Computed values

| Formula | Space group | Case | Theory | Remark | Result | expt. |
|---|---|---|---|---|---|---|
| Zr2PbCaO6 | Pmm2 | - | LDA | doubtful | average distance from each atom to its closest neighbor 2.093 Å; lattice parameter a 4.024 Å | - |
| PdIrGe | P-62m | - | PBE | - | electronic density of states near the Fermi level (within about 0.2 eV) 0.647 states/eV per atom | - |
| Hg5CoO6 | P3m1 | - | LAK | - | electronic density of states near the Fermi level (within about 0.4 eV) 0.196 states/eV per atom; degree of spin polarisation around EF -69.18 %; largest atomic spin magnetic moment 2.740 Bohr magnetons | - |
| AuSi2N3 | Cmc21 | +2.4% (100) biaxial strain, out-of-plane dimension fixed | LDA | - | computed band gap 1.69 eV | - |
| ZrAl2BaO6 | P21/m | - | HSE06@PBE | - | computed band gap 4.08 eV | - |
| Al3PAs2 | P3m1 | - | GLLB-SC | - | electron band mass 0.34 mₑ | - |
| 3R-MoSe2 | R3m | - | rev-vdW-DF2 | - | electron band mass 0.60 mₑ | MoSe2 (1H monolayer, P63/mmc): electron mass 0.8 m_e (monolayer, temperature dependence of Shubnikov-de Haas oscillation amplitude) |
| InPt2P | Pmn21 | - | PET-OMAD-S (machine-learned potential) | - | heat of formation -0.47 eV per atom | - |
| Na3H6TaO7 | R3 | under biaxial strain of +2.4% in the (0001) plane | PBE | - | energy relative to the unstrained structure 2.050 meV/atom; mean in-plane stress (negative in compression) 1.500 GPa | - |
| ordered SnTe0.5S0.5 | P4/mmm | lattice fixed to that of Pb2TeS | PET-OMat-S (machine-learned potential) | - | bulk elastic modulus 28 GPa | - |
| HfSiSe | P4/nmm | - | PBE | doubtful | Voigt–Reuss–Hill shear modulus 62.81 GPa; Young's modulus E in the Hill approximation 158.2 GPa; C11 180.9 GPa; C12 110.4 GPa; C13 79.60 GPa; C33 121.1 GPa | - |
| AlInZn2O5 | P63/mmc | - | PBEsol | - | low-frequency dielectric constant 10.2 | - |